At the PET-OMat-S (machine-learned potential) level, La3YAl4O12 (lanthanum yttrium aluminum oxide) in #229 (at a pressure of 12 GPa) shows a volume per atom of 10.3 Å^3/atom.
According to PBEsol, Tl2Ga2SeTe3 in Cmcm has an E − E(Fmm2 ordering) of -1.419 meV per atom.
According to PBE, FeB-type HfSi in #62 (ε_biax = -1% in the (001) plane) has a cell parameter a of 6.828 Å, a lattice parameter b of 3.754 Å, a unit-cell edge length c of 5.273 Å, a calculated density of 10.15 g/cm^3, an average nearest-neighbour interatomic distance of 2.573 Å and a minimum distance from Si to its nearest neighbors of 2.455 Å. Measurements on HfSi (Pnma) find a = 6.889, b = 3.772, c = 5.223 Å (diffraction, on the paper's own axes). Measurements on unstrained HfSi (FeB type, Pnma) find a density of 10.27 g/cm³.
According to PET-OMat-S (machine-learned potential), the Ti-Co-Al compound TiCoAl2 in #123 has a formation energy per atom of -0.40 eV per atom.
According to Stillinger-Weber (force field), CdS (cadmium sulfide) in #186 (at the lattice parameters of CdSe) has a bulk modulus B of 45 GPa. Measurements on unstrained CdS (P63mc) find a bulk modulus of 64.3 GPa.
At the PBE+D3(BJ) level, CNa6O in #187 (remark: doubtful: it includes the strain energy of another functional's geometry) shows a formation energy per atom of 0.15 eV per atom.
According to PBE, TaAlN2 (tantalum aluminum nitride) in #164 has a calculated density of 10.02 g/cm^3, an average nearest-neighbour interatomic distance of 2.097 Å, a cell parameter a of 2.898 Å, a unit-cell edge length c of 5.376 Å and a mean Al-site bond distance (CN = 6) of 2.043 Å.
According to r2SCAN+rVV10, MoSe2Te2W in #187 (+2.4% biaxial (0001) strain at constant perpendicular cell length) (remark: doubtful: it includes the strain energy of another functional's geometry) has a strain energy of -3.009 meV per atom.
According to PET-OMAD-S (machine-learned potential), SnCd2S3 (tin cadmium sulfide) in #139 has a bulk modulus B of 71 GPa.
According to r²SCAN, Ti2Sn3O10 in Cmmm has a formation energy per atom of -2.43 eV per atom.
According to PBE, K2MgPbO4 (potassium magnesium lead oxide) in #216 has a calculated E_gap of 1.19 eV.
According to PBEsol, insoluble anhydrite (CaO4S) (ε_biax = -4.5% in the (010) plane) has a cell parameter a of 6.679 Å, a lattice parameter b of 6.351 Å, a unit-cell edge length c of 6.688 Å, a calculated density of 3.187 g/cm^3, an average nearest-neighbour interatomic distance of 1.601 Å and a minimum distance from S to its nearest neighbors of 1.477 Å. In the lab, CaO4S (Cmcm) shows a = 6.993, b = 6.241, c = 7.001 Å (diffraction, on the paper's own axes). In the lab, unstrained CaO4S (Cmcm) shows a density of 2.96 g/cm³ (anhydrous).
According to GW (G₀W₀@PBE), ZnO (zinc oxide) in #216 has a calculated E_gap of 1.88 eV. Experimentally, it has a band gap of 3.27 eV (zinc blende).
According to r²SCAN, D022 NbAl3 in I4/mmm (remark: without LO-TO splitting) has a highest-frequency Γ mode without LO–TO splitting of 368 cm^-1.
According to rigid-ion Morse (force field), spinel GeNi2O4 (ε_biax = +1.5% in the (001) plane) has a strain energy of 3.757 meV per atom and an average in-plane stress (tensile positive) of 3.858 GPa.
According to PBE+U, O5PbSbV in #2 has a formation energy per atom of -2.04 eV per atom.
At the r²SCAN level, the Mo-Re compound MoRe in #221 (at a pressure of 16 GPa) shows a volume per atom of 14.5 Å^3/atom.
According to SevenNet-l3i5 (machine-learned potential), ordered CuS0.5Se0.5 in #156 (ε_biax = -1% in the (100) plane) has a strain energy of 0.787 meV per atom and an average in-plane stress (tensile positive) of -0.761 GPa.
According to PBE, ScAlBi2 in R-3m has a volume per atom of 27.1 Å^3/atom.
According to PET-OMat-S (machine-learned potential), the Pd-Co compound PdCo3 in #225 has a volume per atom of 12.3 Å^3/atom.
According to PET-OMat-S (machine-learned potential), ordered In2S1.5Se1.5 in #10 (remark: doubtful: it includes the strain energy of another functional's geometry) has a formation energy per atom of -0.49 eV per atom.
According to PBEsol, 4H-C (+1.6% strain along the [0001] axis, no transverse cell relaxation) has an average nearest-neighbour interatomic distance of 1.540 Å, a minimum distance from C to its nearest neighbors of 1.540 Å and a longest C–X distance (X = first-shell neighbor) of 1.587 Å.
According to PBEsol+D3(BJ), ordered In0.5Ga0.5Se in #160 (at a pressure of 2 GPa) has a calculated Eg^dir of 0.351 eV.
According to PBEsol, ReO3-type O3W has a calculated Eg^dir of 1.612 eV. Measurements on O3W (P21/c) find a smallest direct gap of 3.5 eV (direct optical gap, photoelectrochemical).